Relaxed structures from a DFT study of K on Nb's site in Nb2O5 (C2/c)

They can include metastable forms and reference structures, such as a clean host or a free molecule. Learned potentials proposed many of the starting structures, and made any amorphous part.

A periodic cell (KNb47O120, charge +2, atomic moments summing to 1.7 μB), relaxed in r2SCAN:
168
Lattice="-12.7944 0 -0.0595 -3.5454 7.3394 -10.813 -3.5454 -7.3394 -10.813" pbc="T T T"
O -7.616 0.12 -20.283
O -10.289 -0.291 -19.576
O -12.809 0.301 -19.166
O -15.635 -0.276 -18.774
O -11.765 -2.07 -18.302
O -18.162 0.416 -18.2
Nb -16.379 1.251 -17.693
Nb -9.932 -1.146 -17.615
Nb -6.354 -1.109 -17.647
O -8.165 -0.42 -17.564
Nb -12.783 1.299 -17.639
O -14.534 2.009 -17.59
O -17.37 -2.063 -16.989
O -10.954 0.372 -16.951
O -17.401 2.845 -16.956
O -13.467 -0.248 -16.524
O -7.099 -2.695 -16.438
O -7.093 2.18 -16.389
O -9.971 -2.161 -16.075
O -16.334 0.324 -16.083
O -9.87 2.717 -16.125
O -12.487 -2.78 -15.575
O -12.407 2.115 -15.605
O -6.062 -0.365 -15.532
O -15.256 -1.971 -14.961
Nb -17.04 -1.212 -14.952
Nb -13.491 -1.208 -14.982
Nb -16.951 3.537 -14.974
O -8.875 -4.384 -14.876
Nb -10.646 -3.661 -14.91
Nb -7.074 -3.631 -14.9
O -8.858 0.441 -14.893
Nb -10.642 1.194 -14.94
Nb -7.086 1.156 -14.865
O -15.201 2.868 -14.902
Nb -13.415 3.677 -14.913
O -11.662 -0.34 -14.258
O -11.612 4.529 -14.268
O -5.277 -2.78 -14.217
O -5.244 2.085 -14.218
O -14.19 0.32 -13.794
O -14.133 5.154 -13.774
O -14.259 -4.554 -13.692
O -7.802 -2.126 -13.716
O -7.774 2.716 -13.718
O -17.088 -5.131 -13.446
O -10.664 -2.674 -13.367
O -17.025 -0.272 -13.386
O -10.606 2.17 -13.398
O -17.007 4.592 -13.445
O -13.182 -1.957 -12.945
O -13.12 2.791 -12.881
O -6.76 5.28 -12.859
O -6.779 -4.501 -12.804
O -6.735 0.37 -12.836
O -14.81 -5.127 -12.606
Nb -11.453 -6.051 -12.184
O -9.656 -5.254 -12.226
Nb -4.998 -3.64 -12.181
O -15.957 -2.867 -12.211
Nb -7.746 -1.161 -12.17
Nb -11.275 -1.097 -12.229
Nb -14.14 1.274 -12.237
Nb -4.926 1.276 -12.168
O -15.943 1.982 -12.203
Nb -11.303 3.681 -12.186
Nb -7.758 3.721 -12.196
O -9.536 4.445 -12.211
Nb -14.177 6.125 -12.173
Nb -4.892 6.059 -12.245
Nb -7.912 -5.976 -12.138
O -9.522 -0.381 -12.145
Nb -14.122 -3.213 -11.962
O -12.367 0.384 -11.566
O -12.313 5.206 -11.627
O -12.564 -4.523 -11.481
O -5.973 -2.093 -11.497
O -5.984 2.794 -11.519
O -14.861 -0.348 -11.08
O -14.913 4.539 -11.116
O -8.508 -2.686 -11.028
O -8.512 2.183 -11.018
O -8.485 7.133 -11.035
O -11.451 -2.162 -10.751
O -11.335 -6.979 -10.654
O -4.82 -4.688 -10.689
O -4.95 5.115 -10.696
O -4.913 0.278 -10.627
O -11.321 2.706 -10.636
O -13.761 6.805 -10.317
O -7.466 -5.208 -10.226
O -13.878 2.063 -10.161
O -13.997 -2.856 -10.075
O -7.453 -0.348 -10.122
O -7.477 4.565 -10.149
K -14.991 -5.741 -10.014
Nb -5.595 -6.42 -9.755
O -10.302 5.379 -9.604
O -10.211 -4.41 -9.452
Nb -8.419 -3.691 -9.509
Nb -5.651 -1.212 -9.462
O -10.293 0.436 -9.472
Nb -12.073 1.212 -9.486
Nb -8.519 1.197 -9.493
O -3.91 2.899 -9.461
Nb -14.927 3.625 -9.533
Nb -5.701 3.634 -9.471
Nb -12.178 6.098 -9.526
Nb -8.573 6.081 -9.498
Nb -11.981 -3.696 -9.438
O -3.888 -2 -9.433
Nb -14.969 -1.095 -9.418
O -13.082 4.49 -8.852
O -6.628 -2.826 -8.813
O -13.121 -0.36 -8.827
O -6.712 2.091 -8.803
O -12.959 -5.104 -8.719
O -9.169 -2.162 -8.323
O -2.887 0.349 -8.292
O -9.232 2.718 -8.317
O -2.784 5.172 -8.334
O -3.765 -4.74 -8.109
O -5.059 -4.996 -8.049
O -11.987 -2.611 -7.963
O -5.672 4.646 -7.959
O -5.663 -0.263 -7.909
O -12.069 2.161 -7.942
O -7.998 -4.587 -7.513
O -14.621 -2.138 -7.488
O -14.601 2.819 -7.471
O -8.194 0.369 -7.426
Nb -6.434 -3.521 -6.756
Nb -12.778 -1.16 -6.805
Nb -9.248 -1.161 -6.813
Nb -6.423 1.28 -6.762
O -4.632 2.033 -6.753
Nb -9.223 3.742 -6.804
Nb -12.789 3.762 -6.825
O -11.003 4.466 -6.824
O -4.617 -2.791 -6.71
O -11.007 -0.4 -6.742
Nb -2.853 1.361 -6.703
Nb -2.862 -3.447 -6.437
O -13.83 0.371 -6.162
O -7.39 -2.04 -6.083
O -7.437 2.82 -6.112
O -9.905 -2.728 -5.671
O -3.543 -0.259 -5.612
O -9.958 2.191 -5.611
O -12.815 -2.174 -5.283
O -12.79 2.744 -5.292
O -6.397 0.304 -5.216
O -8.892 -0.398 -4.78
O -2.572 -2.774 -4.682
O -2.535 2.11 -4.739
Nb -9.854 1.11 -4.157
Nb -13.481 1.206 -4.166
O -11.699 0.52 -4.063
O -5.288 -1.978 -4.033
Nb -7.046 -1.251 -4.03
Nb -3.569 -1.067 -3.975
O -1.713 -0.351 -3.425
O -8.225 2.156 -3.434
O -4.306 0.389 -2.931
O -7.103 -0.222 -2.524
O -9.611 0.368 -2.086
O -12.398 -0.449 -1.432
O -2.421 0.332 -0.79

A periodic cell (KNb47O120, charge -3, atomic moments summing to 0.8 μB), relaxed in r2SCAN with forces of up to 0.13 eV/Å left:
168
Lattice="-12.7944 0 -0.0595 -3.5454 7.3394 -10.813 -3.5454 -7.3394 -10.813" pbc="T T T"
O -8.054 -0.116 -20.859
K -18.834 0.971 -20.245
O -10.31 -0.349 -19.648
O -12.799 0.238 -19.134
O -15.65 -0.292 -18.745
O -11.742 -2.089 -18.288
O -18.128 0.325 -17.981
O -8.146 -0.45 -17.66
Nb -9.938 -1.17 -17.626
Nb -12.791 1.237 -17.589
Nb -16.39 1.275 -17.589
Nb -6.368 -1.206 -17.532
O -14.548 1.956 -17.542
O -10.94 0.359 -16.964
O -17.35 -2.118 -16.921
O -17.351 2.851 -16.924
O -7.103 -2.738 -16.411
O -13.442 -0.294 -16.412
O -7.063 2.15 -16.417
O -9.918 -2.169 -16.097
O -9.92 2.699 -16.088
O -16.308 0.288 -16.005
O -12.433 -2.83 -15.602
O -12.438 2.081 -15.57
O -6.079 -0.396 -15.453
O -8.848 -4.447 -14.905
Nb -10.637 -3.711 -14.91
Nb -7.07 -3.712 -14.861
O -15.26 -2.012 -14.919
Nb -13.466 -1.32 -14.871
Nb -17.026 -1.24 -14.915
O -8.842 0.452 -14.91
Nb -10.645 1.173 -14.912
Nb -7.072 1.188 -14.866
O -15.274 2.924 -14.875
Nb -13.487 3.626 -14.904
Nb -17.061 3.684 -14.842
O -11.655 -0.351 -14.293
O -11.628 4.491 -14.274
O -5.277 -2.816 -14.185
O -5.26 2.095 -14.179
O -14.098 -4.495 -13.926
O -7.81 -2.166 -13.728
O -14.212 0.278 -13.749
O -7.772 2.746 -13.72
O -14.118 5.133 -13.748
O -17.065 -5.148 -13.429
O -10.61 -2.737 -13.382
O -10.603 2.142 -13.37
O -17.041 -0.293 -13.35
O -17.061 4.678 -13.328
O -13.109 -2.025 -12.931
O -13.138 2.767 -12.877
O -6.82 -4.515 -12.843
O -6.78 0.359 -12.82
O -6.778 5.312 -12.801
Nb -7.905 -6.041 -12.289
Nb -11.411 -6.086 -12.189
O -9.67 -5.278 -12.224
Nb -14.31 -3.81 -12.16
Nb -4.948 -3.603 -12.182
O -16.028 -2.809 -12.237
Nb -11.445 -1.234 -12.196
Nb -7.85 -1.17 -12.194
O -9.599 -0.467 -12.24
Nb -4.965 1.246 -12.162
Nb -14.183 1.258 -12.219
O -15.981 1.982 -12.195
Nb -11.326 3.673 -12.199
Nb -7.759 3.743 -12.184
O -9.546 4.431 -12.196
Nb -14.165 6.177 -12.202
Nb -4.971 6.292 -12.059
O -12.321 5.188 -11.645
O -15.015 -5.264 -11.504
O -12.401 -4.532 -11.522
O -6.012 -2.123 -11.5
O -12.399 0.368 -11.538
O -6.006 2.782 -11.509
O -14.932 4.563 -11.1
O -8.58 7.092 -11.057
O -8.546 -2.707 -11.009
O -14.903 -0.277 -11.029
O -8.519 2.157 -11.041
O -4.904 -4.715 -10.675
O -11.353 -2.153 -10.651
O -5 5.043 -10.695
O -11.316 -7.041 -10.649
O -4.981 0.278 -10.616
O -11.337 2.702 -10.646
O -13.728 6.751 -10.338
O -7.594 -5.232 -10.181
O -13.93 -2.841 -10.197
O -13.878 2.094 -10.16
O -7.5 -0.371 -10.148
O -7.503 4.529 -10.143
Nb -5.922 -6.066 -9.57
O -10.316 5.317 -9.554
O -10.337 -4.429 -9.48
Nb -12.175 -3.765 -9.481
O -3.92 -1.96 -9.483
Nb -14.912 -1.279 -9.505
Nb -5.713 -1.276 -9.476
O -10.295 0.439 -9.494
Nb -12.083 1.179 -9.502
Nb -8.525 1.184 -9.507
Nb -5.684 3.593 -9.474
Nb -14.897 3.651 -9.53
Nb -12.14 6.105 -9.494
Nb -8.585 6.068 -9.538
Nb -8.616 -3.638 -9.438
O -3.889 2.901 -9.424
O -13.113 -0.355 -8.858
O -6.711 -2.828 -8.826
O -6.705 2.054 -8.83
O -13.085 4.489 -8.836
O -13.01 -5.222 -8.705
O -9.215 2.738 -8.37
O -2.948 -4.293 -8.341
O -9.241 -2.139 -8.3
O -2.842 0.288 -8.306
O -2.769 5.227 -8.325
O -5.632 -5.201 -7.987
O -12.092 -2.683 -7.979
O -12.068 2.141 -7.952
O -5.676 4.618 -7.966
O -5.689 -0.298 -7.934
O -8.209 -4.562 -7.474
O -14.596 2.806 -7.459
O -14.593 -2.009 -7.447
O -8.203 0.364 -7.443
Nb -6.382 -3.634 -6.798
Nb -12.794 -1.204 -6.8
O -11.003 -0.438 -6.786
Nb -6.393 1.25 -6.777
Nb -2.821 1.259 -6.764
O -4.609 1.981 -6.772
Nb -12.788 3.703 -6.806
Nb -9.208 3.713 -6.822
O -10.995 4.426 -6.807
Nb -2.814 -3.614 -6.748
O -4.647 -2.879 -6.694
Nb -9.229 -1.144 -6.728
O -7.398 2.806 -6.159
O -7.418 -2.102 -6.133
O -13.806 0.371 -6.146
O -9.907 2.123 -5.727
O -9.95 -2.728 -5.635
O -3.512 -0.29 -5.602
O -12.771 2.712 -5.276
O -12.78 -2.142 -5.234
O -6.38 0.269 -5.246
O -8.899 -0.361 -4.753
O -2.51 2.088 -4.722
O -2.503 -2.778 -4.615
O -5.323 -1.988 -4.057
Nb -7.128 -1.274 -4.072
O -11.709 0.47 -4.107
Nb -13.505 1.161 -4.121
Nb -9.948 1.272 -4.109
Nb -3.549 -1.255 -4.044
O -8.087 2.073 -3.47
O -1.747 -0.34 -3.341
O -4.362 0.33 -3.013
O -7.111 -0.297 -2.533
O -9.622 0.38 -2.104
O -12.401 -0.456 -1.501
O -2.641 0.428 -0.866

A periodic cell (KNb47O120, charge -1, atomic moments summing to 0.9 μB), relaxed in r2SCAN:
168
Lattice="-12.7944 0 -0.0595 -3.5454 7.3394 -10.813 -3.5454 -7.3394 -10.813" pbc="T T T"
O -7.668 0.19 -20.2
O -10.332 -0.386 -19.584
O -12.832 0.283 -19.163
O -15.648 -0.296 -18.767
O -11.791 -2.107 -18.272
O -18.161 0.374 -18.176
Nb -16.408 1.269 -17.664
Nb -9.964 -1.148 -17.628
Nb -6.373 -1.122 -17.633
Nb -12.8 1.311 -17.647
O -14.573 1.985 -17.583
O -8.195 -0.457 -17.53
O -17.389 -2.078 -16.974
O -10.992 0.366 -16.956
O -17.367 2.84 -16.938
O -13.513 -0.28 -16.515
O -7.102 -2.717 -16.426
O -7.098 2.178 -16.397
O -10.01 -2.178 -16.079
O -16.344 0.295 -16.074
O -9.941 2.722 -16.049
O -12.511 -2.813 -15.57
O -12.471 2.064 -15.578
O -6.083 -0.368 -15.518
Nb -13.499 -1.224 -14.981
O -8.881 -4.401 -14.874
Nb -10.654 -3.675 -14.919
Nb -7.077 -3.651 -14.885
O -15.276 -1.988 -14.93
Nb -17.052 -1.217 -14.944
O -8.874 0.449 -14.889
Nb -10.657 1.195 -14.939
Nb -7.094 1.184 -14.877
O -15.272 2.889 -14.902
Nb -17.052 3.631 -14.896
Nb -13.495 3.621 -14.92
O -11.687 -0.368 -14.264
O -11.631 4.476 -14.279
O -5.289 -2.792 -14.209
O -5.268 2.081 -14.192
O -14.216 0.291 -13.774
O -14.14 5.128 -13.767
O -14.259 -4.547 -13.748
O -7.819 -2.136 -13.725
O -7.783 2.718 -13.697
O -17.091 -5.144 -13.428
O -10.675 -2.693 -13.378
O -17.041 -0.287 -13.372
O -10.638 2.117 -13.363
O -17.026 4.627 -13.361
O -13.19 -1.983 -12.931
O -13.154 2.765 -12.875
O -6.784 -4.514 -12.808
O -6.757 0.357 -12.824
O -6.761 5.273 -12.812
O -14.811 -5.139 -12.673
Nb -11.41 -6.105 -12.228
Nb -7.847 -6.067 -12.176
O -9.641 -5.337 -12.246
Nb -5.005 -3.66 -12.169
O -15.953 -2.909 -12.175
Nb -7.761 -1.182 -12.17
Nb -11.293 -1.107 -12.229
O -9.536 -0.4 -12.155
Nb -14.168 1.245 -12.219
Nb -4.957 1.265 -12.161
O -15.964 1.962 -12.187
Nb -11.329 3.663 -12.203
Nb -7.772 3.724 -12.17
O -9.559 4.426 -12.21
Nb -14.184 6.108 -12.176
Nb -4.952 6.168 -12.133
Nb -14.109 -3.267 -11.96
O -12.373 0.374 -11.559
O -12.332 5.181 -11.645
O -12.571 -4.568 -11.505
O -5.978 -2.097 -11.507
O -5.99 2.794 -11.503
O -14.934 4.511 -11.111
O -8.512 -2.708 -11.045
O -14.856 -0.342 -11.04
O -8.519 2.169 -11.011
O -8.537 7.072 -11.044
O -11.444 -2.183 -10.764
O -11.345 -7.044 -10.689
O -4.88 -4.677 -10.66
O -4.951 0.273 -10.624
O -11.342 2.707 -10.638
O -4.967 5.132 -10.637
O -13.763 6.743 -10.319
K -15.004 -5.849 -10.154
O -7.529 -5.239 -10.206
O -13.968 -2.846 -10.088
O -7.47 -0.356 -10.129
O -13.885 2.059 -10.15
O -7.496 4.531 -10.137
O -10.316 5.337 -9.562
Nb -5.631 -6.251 -9.483
O -10.261 -4.441 -9.515
Nb -8.467 -3.727 -9.515
Nb -5.685 -1.242 -9.454
O -10.301 0.432 -9.49
Nb -12.074 1.21 -9.475
Nb -8.525 1.181 -9.484
Nb -14.927 3.617 -9.523
Nb -5.702 3.625 -9.456
Nb -12.162 6.083 -9.504
Nb -8.573 6.075 -9.497
Nb -12.027 -3.729 -9.442
O -3.898 -1.966 -9.44
Nb -14.966 -1.121 -9.377
O -3.917 2.887 -9.439
O -6.703 -2.794 -8.826
O -13.096 -0.344 -8.833
O -6.72 2.078 -8.805
O -13.101 4.473 -8.842
O -12.954 -5.173 -8.748
O -9.257 -2.142 -8.404
O -2.973 -4.428 -8.304
O -2.881 0.361 -8.291
O -9.251 2.696 -8.315
O -2.804 5.16 -8.323
O -12.014 -2.65 -7.96
O -5.681 -5.16 -7.923
O -5.657 -0.27 -7.915
O -12.069 2.152 -7.922
O -5.686 4.609 -7.924
O -8.234 -4.504 -7.482
O -14.568 -2.026 -7.462
O -8.192 0.342 -7.443
O -14.61 2.803 -7.444
Nb -6.317 -3.68 -6.821
Nb -2.81 -3.63 -6.773
Nb -9.196 -1.256 -6.832
Nb -12.759 -1.174 -6.78
Nb -6.437 1.25 -6.763
Nb -12.814 3.738 -6.803
Nb -9.247 3.718 -6.796
O -11.024 4.448 -6.806
O -4.625 -2.841 -6.691
O -10.967 -0.451 -6.736
Nb -2.868 1.329 -6.681
O -4.64 2.012 -6.743
O -7.412 -2.097 -6.132
O -13.81 0.382 -6.135
O -7.453 2.79 -6.11
O -9.943 -2.769 -5.672
O -3.529 -0.273 -5.6
O -9.97 2.158 -5.618
O -12.798 2.746 -5.262
O -12.771 -2.154 -5.244
O -6.395 0.262 -5.236
O -8.9 -0.425 -4.786
O -2.538 2.096 -4.721
O -2.491 -2.774 -4.625
Nb -9.858 1.069 -4.168
Nb -7.065 -1.346 -4.101
O -11.709 0.502 -4.055
Nb -13.499 1.17 -4.147
O -5.288 -2.012 -4.021
Nb -3.506 -1.249 -4.045
O -1.717 -0.348 -3.376
O -8.233 2.128 -3.441
O -4.252 0.3 -2.911
O -7.149 -0.272 -2.596
O -9.641 0.344 -2.098
O -12.408 -0.446 -1.384
O -2.47 0.358 -0.706

A periodic cell (KNb47O120, charge +1, atomic moments summing to 0.9 μB), relaxed in r2SCAN:
168
Lattice="-12.7944 0 -0.0595 -3.5454 7.3394 -10.813 -3.5454 -7.3394 -10.813" pbc="T T T"
O -7.637 0.13 -20.301
O -10.308 -0.283 -19.564
O -12.828 0.298 -19.157
O -15.647 -0.27 -18.777
O -11.775 -2.074 -18.287
O -18.162 0.407 -18.188
Nb -16.381 1.257 -17.678
Nb -9.944 -1.148 -17.606
Nb -6.362 -1.107 -17.633
O -8.177 -0.426 -17.558
Nb -12.783 1.307 -17.639
O -14.539 2.012 -17.589
O -17.378 -2.064 -16.981
O -17.416 2.833 -16.97
O -10.97 0.369 -16.94
O -13.481 -0.249 -16.523
O -7.107 -2.698 -16.431
O -7.12 2.183 -16.34
O -9.979 -2.164 -16.067
O -16.334 0.32 -16.076
O -9.9 2.719 -16.106
O -12.496 -2.781 -15.57
O -12.441 2.111 -15.593
O -6.07 -0.366 -15.523
O -15.265 -1.971 -14.951
Nb -13.5 -1.205 -14.981
Nb -17.038 3.592 -14.956
O -8.884 -4.391 -14.872
Nb -10.656 -3.667 -14.906
Nb -7.084 -3.635 -14.893
Nb -17.05 -1.21 -14.943
O -8.884 0.435 -14.879
Nb -10.657 1.209 -14.937
O -15.264 2.904 -14.918
Nb -13.478 3.66 -14.91
Nb -7.106 1.152 -14.843
O -11.68 -0.341 -14.254
O -11.636 4.522 -14.267
O -5.286 -2.78 -14.221
O -5.271 2.089 -14.198
O -14.21 0.323 -13.794
O -14.148 5.155 -13.766
O -14.276 -4.565 -13.692
O -7.813 -2.126 -13.718
O -7.8 2.71 -13.689
O -17.093 -5.136 -13.454
O -10.675 -2.678 -13.365
O -17.038 -0.269 -13.378
O -10.629 2.165 -13.383
O -17.053 4.627 -13.438
O -13.195 -1.959 -12.944
O -13.149 2.792 -12.884
O -6.767 5.273 -12.853
O -6.78 -4.504 -12.816
O -6.75 0.365 -12.816
O -14.823 -5.136 -12.603
Nb -11.433 -6.05 -12.195
Nb -7.876 -6.033 -12.172
O -9.645 -5.291 -12.232
Nb -5.01 -3.644 -12.187
O -15.964 -2.869 -12.219
Nb -7.763 -1.17 -12.163
Nb -11.291 -1.092 -12.234
Nb -14.162 1.272 -12.234
Nb -4.945 1.285 -12.165
O -15.959 1.988 -12.199
Nb -11.327 3.689 -12.193
Nb -7.777 3.731 -12.181
O -9.559 4.448 -12.202
Nb -14.194 6.142 -12.174
Nb -4.944 6.128 -12.194
O -9.536 -0.383 -12.144
Nb -14.132 -3.222 -11.964
O -12.382 0.387 -11.567
O -12.336 5.209 -11.625
O -12.57 -4.526 -11.485
O -5.985 -2.093 -11.496
O -6 2.798 -11.507
O -14.877 -0.345 -11.081
O -14.932 4.547 -11.112
O -8.522 -2.691 -11.032
O -8.53 2.189 -11.005
O -8.51 7.115 -11.028
O -11.466 -2.16 -10.756
O -11.346 -6.989 -10.663
O -4.817 -4.682 -10.7
O -4.964 5.119 -10.686
O -4.933 0.287 -10.624
O -11.345 2.712 -10.642
O -13.779 6.814 -10.318
O -7.473 -5.207 -10.224
O -13.896 2.069 -10.161
O -14.01 -2.855 -10.083
O -7.472 -0.345 -10.123
O -7.49 4.564 -10.141
K -15.02 -5.725 -10
Nb -5.591 -6.325 -9.612
O -10.316 5.38 -9.588
O -10.226 -4.421 -9.461
Nb -8.425 -3.707 -9.514
Nb -5.673 -1.208 -9.462
O -10.31 0.439 -9.477
Nb -12.087 1.217 -9.489
Nb -8.534 1.197 -9.486
O -3.922 2.902 -9.452
Nb -14.939 3.636 -9.531
Nb -5.713 3.635 -9.464
Nb -12.189 6.106 -9.529
Nb -8.583 6.086 -9.49
Nb -11.99 -3.703 -9.448
O -3.905 -1.982 -9.442
Nb -14.985 -1.094 -9.416
O -13.096 4.496 -8.852
O -6.669 -2.794 -8.814
O -13.133 -0.351 -8.837
O -6.728 2.094 -8.801
O -12.975 -5.101 -8.718
O -9.205 -2.176 -8.328
O -2.897 0.35 -8.288
O -9.249 2.715 -8.307
O -2.798 5.178 -8.326
O -3.725 -4.627 -8.085
O -5.108 -4.984 -8.02
O -12 -2.61 -7.978
O -5.684 4.649 -7.952
O -5.669 -0.257 -7.91
O -12.082 2.163 -7.943
O -8 -4.603 -7.522
O -14.618 -2.148 -7.507
O -14.616 2.822 -7.466
O -8.205 0.361 -7.429
Nb -6.394 -3.537 -6.765
Nb -12.791 -1.165 -6.815
Nb -9.254 -1.187 -6.815
Nb -6.441 1.27 -6.757
O -4.65 2.038 -6.757
Nb -9.236 3.741 -6.795
Nb -12.805 3.758 -6.821
O -11.016 4.464 -6.815
O -11.013 -0.412 -6.748
Nb -2.874 1.367 -6.698
Nb -2.872 -3.58 -6.63
O -4.629 -2.773 -6.632
O -13.849 0.368 -6.166
O -7.399 -2.056 -6.097
O -7.448 2.816 -6.106
O -9.926 -2.73 -5.663
O -3.57 -0.24 -5.602
O -9.968 2.192 -5.601
O -12.823 -2.161 -5.288
O -12.802 2.739 -5.293
O -6.411 0.296 -5.216
O -8.906 -0.4 -4.783
O -2.578 -2.799 -4.746
O -2.544 2.111 -4.741
Nb -9.87 1.099 -4.154
Nb -13.503 1.189 -4.166
O -11.713 0.512 -4.071
O -5.308 -1.978 -4.011
Nb -7.074 -1.273 -4.039
Nb -3.541 -1.187 -4.046
O -1.736 -0.351 -3.42
O -8.236 2.153 -3.431
O -4.27 0.323 -2.913
O -7.13 -0.232 -2.537
O -9.627 0.368 -2.093
O -12.422 -0.444 -1.431
O -2.446 0.361 -0.725

A periodic cell (KNb47O120, charge +3, atomic moments summing to 0.9 μB), relaxed in r2SCAN with forces of up to 0.10 eV/Å left:
168
Lattice="-12.7944 0 -0.0595 -3.5454 7.3394 -10.813 -3.5454 -7.3394 -10.813" pbc="T T T"
O -8.093 -0.64 -20.428
O -10.357 -0.304 -19.585
O -12.834 0.278 -19.194
O -15.655 -0.323 -18.75
O -11.777 -2.1 -18.31
O -18.178 0.35 -18.146
Nb -12.813 1.3 -17.658
Nb -9.947 -1.156 -17.617
Nb -6.378 -1.149 -17.571
O -8.177 -0.429 -17.6
Nb -16.42 1.235 -17.633
O -14.583 1.969 -17.605
O -11.008 0.345 -16.965
O -17.364 -2.093 -16.937
O -17.37 2.826 -16.928
O -13.528 -0.292 -16.553
O -7.104 -2.727 -16.391
O -7.097 2.148 -16.39
O -9.968 -2.171 -16.073
O -9.944 2.689 -16.109
O -16.348 0.279 -16.045
O -12.488 -2.796 -15.579
O -12.478 2.053 -15.606
O -6.08 -0.403 -15.477
Nb -13.487 -1.206 -15.005
Nb -10.655 1.174 -14.952
Nb -10.638 -3.664 -14.908
Nb -7.06 -3.676 -14.861
O -15.257 -1.986 -14.891
Nb -17.033 -1.236 -14.892
O -8.874 0.429 -14.892
Nb -7.096 1.161 -14.866
O -15.289 2.892 -14.909
Nb -17.067 3.613 -14.894
Nb -13.499 3.592 -14.936
O -8.865 -4.409 -14.844
O -11.694 -0.368 -14.268
O -11.665 4.478 -14.291
O -5.228 -2.876 -14.153
O -5.264 2.081 -14.184
O -14.219 0.299 -13.799
O -14.169 5.125 -13.793
O -7.75 -2.171 -13.676
O -7.768 2.711 -13.686
O -14.438 -4.657 -13.648
O -16.71 -5.187 -13.358
O -10.664 -2.681 -13.374
O -10.634 2.132 -13.394
O -17.05 -0.289 -13.335
O -17.058 4.615 -13.32
O -13.197 -2.019 -12.93
O -13.155 2.772 -12.896
O -6.76 5.306 -12.865
O -15.419 -5.371 -12.812
O -6.671 -4.617 -12.827
O -6.756 0.378 -12.796
Nb -7.895 -6.124 -12.25
O -9.655 -5.328 -12.259
Nb -11.427 -6.111 -12.233
O -15.996 -2.902 -12.186
Nb -11.3 -1.12 -12.207
Nb -7.768 -1.149 -12.157
O -9.532 -0.403 -12.158
Nb -14.165 1.243 -12.243
O -15.963 1.966 -12.19
Nb -11.323 3.641 -12.206
Nb -7.761 3.742 -12.185
O -9.549 4.423 -12.214
Nb -14.155 6.057 -12.202
Nb -5.034 -3.63 -12.132
Nb -14.16 -3.313 -12.08
Nb -4.95 1.29 -12.137
O -12.343 5.179 -11.663
O -12.394 0.363 -11.577
O -12.659 -4.621 -11.52
O -5.975 -2.124 -11.455
O -5.911 2.919 -11.487
O -14.885 -0.343 -11.072
O -14.954 4.53 -11.11
O -8.532 7.085 -11.068
O -8.507 -2.729 -11.046
O -8.458 2.205 -10.978
O -11.447 -2.206 -10.764
O -11.331 -7.027 -10.673
O -4.789 -4.799 -10.691
O -4.992 0.31 -10.596
O -11.349 2.696 -10.648
O -4.842 5.663 -10.397
O -13.776 6.734 -10.301
O -7.519 -5.237 -10.181
O -14.004 -2.894 -10.165
O -13.897 2.067 -10.153
O -7.398 4.613 -10.168
K -15.227 -6.039 -10.08
O -7.493 -0.369 -10.117
Nb -5.927 -6.108 -9.566
O -10.306 -4.463 -9.563
O -10.315 5.312 -9.594
Nb -12.125 -3.838 -9.53
Nb -8.588 -3.617 -9.46
O -3.924 -1.974 -9.463
O -10.33 0.432 -9.539
Nb -12.13 1.206 -9.472
Nb -8.581 1.162 -9.485
O -3.952 2.958 -9.493
Nb -14.956 3.62 -9.524
Nb -12.17 6.136 -9.531
Nb -8.618 6.078 -9.499
Nb -14.971 -1.164 -9.441
Nb -5.694 -1.228 -9.418
Nb -5.787 3.568 -9.429
O -13.116 -0.383 -8.868
O -13.078 4.462 -8.851
O -13.017 -5.243 -8.764
O -6.716 -2.8 -8.824
O -6.714 2.072 -8.766
O -9.283 -2.127 -8.383
O -2.994 -4.47 -8.311
O -2.894 0.342 -8.328
O -9.239 2.689 -8.301
O -2.765 5.156 -8.288
O -5.664 -5.186 -8.024
O -12.032 -2.749 -8.01
O -5.702 4.643 -7.953
O -5.672 -0.277 -7.867
O -12.07 2.136 -7.919
O -8.217 -4.522 -7.507
O -14.596 -2.058 -7.487
O -14.616 2.795 -7.456
O -8.216 0.35 -7.434
Nb -12.766 -1.35 -6.881
Nb -12.791 3.832 -6.921
Nb -2.829 -3.679 -6.778
Nb -6.376 -3.615 -6.809
Nb -9.268 -1.198 -6.781
O -11.02 -0.454 -6.798
Nb -2.929 1.337 -6.76
O -4.677 2.043 -6.774
Nb -9.218 3.721 -6.788
O -11.008 4.468 -6.814
O -4.64 -2.881 -6.704
Nb -6.461 1.228 -6.723
O -13.776 0.353 -6.216
O -7.423 -2.084 -6.127
O -7.452 2.8 -6.093
O -9.946 -2.755 -5.674
O -3.527 -0.263 -5.644
O -9.975 2.188 -5.584
O -12.788 -2.168 -5.255
O -12.738 2.786 -5.305
O -6.41 0.279 -5.181
O -8.93 -0.391 -4.785
O -2.498 2.09 -4.741
O -2.502 -2.768 -4.639
Nb -13.414 1.203 -4.531
O -5.342 -2.039 -4.076
Nb -7.123 -1.338 -4.085
Nb -3.59 -1.285 -4.123
O -11.728 0.464 -4.115
Nb -9.875 1.132 -4.114
O -1.722 -0.259 -3.455
O -8.256 2.16 -3.407
O -4.309 0.281 -2.988
O -7.184 -0.285 -2.567
O -9.683 0.348 -2.067
Nb -1.42 -0.993 -1.697
O -12.441 -0.48 -1.377
O -2.492 0.368 -0.793
